{"formula": "Ni2CuPb", "sg": "Fm-3m", "xc": "HSE06", "density of states N(E) averaged over approximately EF ± 0.2 eV [states/eV per atom]": 0.390, "Fermi-surface average of vF [10⁵ m/s]": 8.662}
{"formula": "Ga2In3As3Sb2", "sg": "Imm2, No. 44", "case": "uniaxial [010] strain of +1.5%", "xc": "PBEsol", "volume per atom [A^3/atom]": 29}
{"formula": "CdCu2GeSe3Te", "sg": "Cm, No. 8", "xc": "PET-MAD-S 1.6 (machine-learned potential)", "G_Hill [GPa]": 21.27, "Young's modulus (Voigt–Reuss–Hill average) [GPa]": 56.68, "ν (Hill average)": 0.333, "longitudinal sound speed in the polycrystalline material [km s⁻¹]": 3.843, "polycrystalline transverse sound velocity [km s⁻¹]": 1.924, "Debye temperature from elastic constants [K]": 221.4}
{"formula": "CdGaAsSe", "sg": "R3m", "xc": "PET-OMat-S (machine-learned potential)", "wavenumber of the lowest-lying optical phonon at the Brillouin zone centre (negative if imaginary) [1/cm]": 42.85}
{"formula": "VBPO", "sg": "P4/nmm, No. 129", "xc": "SevenNet-0 (machine-learned potential)", "remark": "doubtful: it relaxed to a cell whose proportions differ from the given one's by over 8%; without LO-TO splitting", "highest phonon wavenumber at q = 0 (without LO–TO splitting) [1/cm]": 614}
{"formula": "SnSSe", "sg": "P63mc, No. 186", "xc": "GW (G0W0@PBE)", "computed Eg^dir [eV]": 1.675}
{"formula": "Sr4Ti3O10", "sg": "I4/mmm", "case": "at 9 GPa", "xc": "PBEsol", "computed Eg^dir [eV]": 2.174}
{"formula": "wurtzite magnesium selenide", "sg": "P63mc, No. 186", "case": "uniaxial [11-20] strain of -1.5%", "xc": "r2SCAN", "volume per atom [A^3/atom]": 26}
{"formula": "Ta3TiC2", "sg": "C2/m, No. 12", "xc": "rVV10", "computed energy gap [eV]": 0.0}
{"formula": "Sn5Pt2", "sg": "R-3m, No. 166", "xc": "r2SCAN+rVV10", "heat of formation [eV per atom]": -0.3}
{"formula": "C16H4Br4N4", "sg": "P-1, No. 2", "case": "+1.2% biaxial strain parallel to (100)", "xc": "vdW-DF2", "directional harmonic mean hole mass ⟨1/mh*⟩⁻¹ [m_e]": 1.368}
{"formula": "NbBaF6", "sg": "Fm-3m, No. 225", "case": "using the SrNbF6 cell parameters", "xc": "r2SCAN", "remark": "doubtful: the average over energy may be far from the value at the Fermi level itself, and can even change the other way", "density of states N(E) averaged over approximately EF ± 0.2 eV [states/eV per atom]": 1.685}
{"formula": "Al4AsSb3", "sg": "R3m, No. 160", "xc": "r2SCAN", "directional harmonic mean hole mass ⟨1/mh*⟩⁻¹ [m_e]": 0.217}
{"formula": "TaO2 (tantalum dioxide)", "sg": "P-3m1, No. 164", "xc": "r2SCAN+D3(BJ)", "volume per atom [A^3/atom]": 12, "measured": "TaO2 (I41/a): volume 11.31 Å³/atom (diffraction)"}
{"formula": "Y3La3P2As4", "sg": "C2, No. 5", "case": "uniaxial [010] strain of +3%", "xc": "SevenNet-0 (machine-learned potential)", "strain energy per atom [meV per atom]": 5.337, "stress along the uniaxial loading direction (positive for tension) [GPa]": 2.178}
{"formula": "Zr2NbSi2", "sg": "P4/mbm", "case": "-3.6% uniaxial strain along [110]", "xc": "MACE-MPA-0 (machine-learned potential)", "strain energy per atom [meV per atom]": 18.10, "stress along the uniaxial loading direction (positive for tension) [GPa]": -9.055}